{"formula": "rhombohedral Y6ScAlN8", "sg": "R-3m", "case": "neutral Sc-on-Y antisite defect (site 3 of 3), supercell of 48 atoms", "xc": "DD-RSH-CAM", "theoretical maximum gap around the Fermi energy [eV]": 1.272, "theoretical HOMO-LUMO gap [eV]": 1.272}
{"formula": "orthorhombic strontium hafnate", "sg": "Pnma", "case": "vanadium-on-Sr substitution, 1 of 8 replaced", "xc": "hybrid DFT (HSE06)", "theoretical maximum gap around the Fermi energy [eV]": 3.295, "theoretical HOMO-LUMO gap [eV]": 3.295, "net spin magnetization integrated over the cell [μB]": 3, "largest single-site spin moment (m_max) [μB]": 2.398, "experimental value": "SrHfO3 (Pnma): band gap 6.1 eV (film, spectroscopic ellipsometry)"}
{"formula": "orthorhombic Cu2HgSiS2Se2", "sg": "Fmm2", "case": "Ge-on-Si substitution, 1 of 4 replaced", "xc": "DD-r2SCANH", "theoretical maximum gap around the Fermi energy [eV]": 1.103, "theoretical HOMO-LUMO gap [eV]": 1.103}
{"formula": "monoclinic Cd2Zn2SeTe3", "sg": "Pm", "case": "neutral O interstitial, supercell of 32 atoms", "xc": "r2SCANh", "theoretical maximum gap around the Fermi energy [eV]": 1.861, "theoretical HOMO-LUMO gap [eV]": 1.861}
{"formula": "orthorhombic Cu2ZnGeS2Se2", "sg": "Fmm2", "xc": "B1WC", "theoretical maximum gap around the Fermi energy [eV]": 1.076, "theoretical HOMO-LUMO gap [eV]": 1.076, "experimental value": "Cu2ZnGeS2Se2 (alloy, I-4): band gap 1.69 eV (film, external quantum efficiency edge)"}
{"formula": "rhombohedral CdNiC2O6", "sg": "R-3", "case": "Li-on-Ni substitution, 1 of 7 replaced", "xc": "DD-r2SCANH", "remark": "doubtful: the k-mesh, or the interpolation on it, may be too coarse", "theoretical maximum gap around the Fermi energy [eV]": 5.340}
{"formula": "InGaSSe", "sg": "C2/m", "case": "Al substituting for Ga, 1 in 6", "xc": "DFT (LDA)", "theoretical maximum gap around the Fermi energy [eV]": 0.948, "theoretical HOMO-LUMO gap [eV]": 0.948}
{"formula": "chalcopyrite CuGaS2", "sg": "I-42d", "case": "Sb substituting for S, 1 in 16", "xc": "M05", "remark": "doubtful: the run may have ended in a false, metastable or unconverged electronic or spin state", "theoretical maximum gap around the Fermi energy [eV]": 0.877, "theoretical HOMO-LUMO gap [eV]": 0.000, "net spin magnetization integrated over the cell [μB]": 0.500, "largest single-site spin moment (m_max) [μB]": 0.177, "experimental value": "undoped CuGaS2 (chalcopyrite, I-42d): band gap 2.38 eV (298 K)"}
{"formula": "triclinic KGeTaS5", "sg": "P-1", "case": "Mo-on-Ta substitution, 1 of 6 replaced", "xc": "DFT-PBEsol", "theoretical maximum gap around the Fermi energy [eV]": 0.255, "theoretical HOMO-LUMO gap [eV]": 0.000}
{"formula": "monoclinic ZrPt4S5Se5", "sg": "Cm", "xc": "HSE06+D3(BJ)", "theoretical maximum gap around the Fermi energy [eV]": 0.649, "theoretical HOMO-LUMO gap [eV]": 0.649}
{"formula": "cubic K2NaRhF6", "sg": "Fm-3m", "case": "Ru-on-Rh substitution, 1 of 4 replaced", "xc": "hybrid DFT (HSE06)", "remark": "doubtful", "theoretical maximum gap around the Fermi energy [eV]": 2.720}
{"formula": "monoclinic LiH3NI", "sg": "P21", "case": "Ag-on-Li substitution, 1 of 12 replaced", "xc": "r2SCAN+D3(BJ)", "theoretical maximum gap around the Fermi energy [eV]": 4.115, "theoretical HOMO-LUMO gap [eV]": 4.115}
{"formula": "tetragonal Ac3O4I", "sg": "P4/mmm", "xc": "DFT-PBEsol", "theoretical maximum gap around the Fermi energy [eV]": 2.625, "theoretical HOMO-LUMO gap [eV]": 2.625}
{"formula": "KICl2", "sg": "R-3m", "case": "Br substituting for I, 1 in 7", "xc": "HISS", "theoretical maximum gap around the Fermi energy [eV]": 3.788, "theoretical HOMO-LUMO gap [eV]": 3.788}
{"formula": "monoclinic Ga2AlSb3", "sg": "Cm", "case": "neutral Sb vacancy defect (next to 2 Al and 2 Ga), supercell of 36 atoms", "xc": "hybrid DFT (HSE06)", "theoretical maximum gap around the Fermi energy [eV]": 0.416, "theoretical HOMO-LUMO gap [eV]": 0.000}
{"formula": "monoclinic WMo3S3Se5", "sg": "Pm", "case": "Sb-on-Se substitution (site 4 of 5), 1 of 10 replaced", "xc": "rVV10", "theoretical maximum gap around the Fermi energy [eV]": 0.702, "theoretical HOMO-LUMO gap [eV]": 0.000}